r²SCAN run on LiBeAs in P63mc finished: lattice constant a = 3.856 Å, length of lattice vector c = 6.236 Å, volumetric mass density = 3.758 g/cm³, mean nearest-neighbor separation = 2.383 Å; vs experiment: LiBeAs (ZrSiS type, P4/nmm): density = 3.41 g/cm³ (single crystal)
r²SCAN run on ordered InP0.75As0.25 in P3m1 finished: lattice constant a = 4.204 Å, length of lattice vector c = 13.81 Å, volumetric mass density = 4.928 g/cm³, mean nearest-neighbor separation = 2.571 Å
r²SCAN run on ordered Sc0.5Al0.5N in R3m, at 16 GPa finished: lattice constant a = 3.165 Å, length of lattice vector c = 15.89 Å, volumetric mass density = 3.612 g/cm³, mean nearest-neighbor separation = 1.898 Å, minimum first-shell coordination distance d_min of Al = 1.842 Å, distance from Al to its farthest first-shell neighbor = 1.914 Å
r²SCAN run on Ta2NbWC3 in R3m finished: lattice constant a = 3.106 Å, length of lattice vector c = 30.25 Å, volumetric mass density = 13.30 g/cm³, mean nearest-neighbor separation = 2.174 Å
r2SCAN+rVV10 run on ordered Hf0.2Zr0.8Se2 in P-3m1 finished: lattice constant a = 3.782 Å, length of lattice vector c = 30.93 Å, volumetric mass density = 5.777 g/cm³, mean nearest-neighbor separation = 2.687 Å, minimum first-shell coordination distance d_min of Se = 2.675 Å, distance from Se to its farthest first-shell neighbor = 2.690 Å
r2SCAN+D3(BJ) run on orthorhombic SiS2 finished: lattice constant a = 5.489 Å, lattice parameter b = 9.575 Å, length of lattice vector c = 5.512 Å, volumetric mass density = 2.114 g/cm³, mean nearest-neighbor separation = 2.128 Å, average nearest-neighbor distance around S (CN = 2) = 2.128 Å; vs experiment: a = 5.564 Å (structure determination, on the paper's own axes), density = 2.02 g/cm³ (orthorhombic)
r²SCAN run on orthorhombic MgSiN2 in Pna21, +0.75% biaxial strain in the (100) plane finished: lattice constant a = 5.245 Å, lattice parameter b = 6.502 Å, length of lattice vector c = 5.022 Å, volumetric mass density = 3.118 g/cm³, mean nearest-neighbor separation = 1.827 Å, minimum first-shell coordination distance d_min of Mg = 2.073 Å; vs experiment: MgSiN2 (Pna21): a = 5.272, b = 6.473, c = 4.986 Å (300 K, time-of-flight neutron powder diffraction, on the paper's own axes); unstrained MgSiN2 (Pna21): density = 3.12 g/cm³ (X-ray density, X-ray powder diffraction)
r²SCAN run on AlN finished: lattice constant a = 3.107 Å, length of lattice vector c = 4.979 Å, volumetric mass density = 3.271 g/cm³, mean nearest-neighbor separation = 1.888 Å, minimum first-shell coordination distance d_min of Al = 1.888 Å, distance from Al to its farthest first-shell neighbor = 1.900 Å; vs experiment: a = 3.111 Å (wurtzite), density = 3.255 g/cm³
r²SCAN run on TiSi2-type RuAl2, +1% biaxial strain in the (100) plane finished: lattice constant a = 4.683 Å, lattice parameter b = 8.059 Å, length of lattice vector c = 8.871 Å, volumetric mass density = 6.151 g/cm³, mean nearest-neighbor separation = 2.588 Å, minimum first-shell coordination distance d_min of Al = 2.588 Å; vs experiment: RuAl2 (orthorhombic TiSi2 type, Fddd): a = 8.011, b = 4.716, c = 8.788 Å (ceramic, powder XRD, on the paper's own axes); unstrained RuAl2 (Fddd): density = 6.206 g/cm³ (X-ray)
GGA-PBEsol run on MgPtTe in F-43m finished: lattice constant a = 6.330 Å, volumetric mass density = 9.088 g/cm³, mean nearest-neighbor separation = 2.741 Å
r2SCAN+D3(BJ) run on 1T-TiTe2 in P-3m1 finished: lattice constant a = 3.781 Å, length of lattice vector c = 6.538 Å, volumetric mass density = 6.218 g/cm³, mean nearest-neighbor separation = 2.761 Å, minimum first-shell coordination distance d_min of Ti = 2.761 Å, distance from Ti to its farthest first-shell neighbor = 2.761 Å; vs experiment: a = 3.77, c = 6.49 Å (hexagonal), density = 6.34 g/cm³ (hexagonal)
r²SCAN run on Pd3Au in R-3m finished: lattice constant a = 5.596 Å, length of lattice vector c = 6.877 Å, volumetric mass density = 13.79 g/cm³, mean nearest-neighbor separation = 2.798 Å, average nearest-neighbor distance around Au (CN = 12) = 2.801 Å
r²SCAN run on GaAl2As2Sb in Imm2 finished: lattice constant a = 4.128 Å, lattice parameter b = 12.38 Å, length of lattice vector c = 5.827 Å, volumetric mass density = 4.408 g/cm³, mean nearest-neighbor separation = 2.488 Å, minimum first-shell coordination distance d_min of Al = 2.462 Å
r²SCAN run on In5Ga2P7 in R3m finished: lattice constant a = 4.085 Å, length of lattice vector c = 70.28 Å, volumetric mass density = 4.564 g/cm³, mean nearest-neighbor separation = 2.475 Å
r²SCAN run on Ba2V2Se2OF2 in I4/mmm (remark: not the ground state) finished: lattice constant a = 4.286 Å, length of lattice vector c = 19.00 Å, volumetric mass density = 5.599 g/cm³, mean nearest-neighbor separation = 2.497 Å, minimum first-shell coordination distance d_min of F = 2.638 Å, distance from F to its farthest first-shell neighbor = 3.030 Å
r²SCAN run on M'-LuTaO4 in P2/c finished: lattice constant a = 5.055 Å, lattice parameter b = 5.426 Å, length of lattice vector c = 5.232 Å, volumetric mass density = 9.771 g/cm³, mean nearest-neighbor separation = 1.965 Å, conventional unit-cell parameter β = 96.04 degrees; vs experiment: a = 5.237, b = 5.424, c = 5.058 Å (M'-type fergusonite, P2/a, ceramic, P2/a setting, powder XRD, on the paper's own axes); LuTaO4 (phase not stated): density = 9.75 g/cm³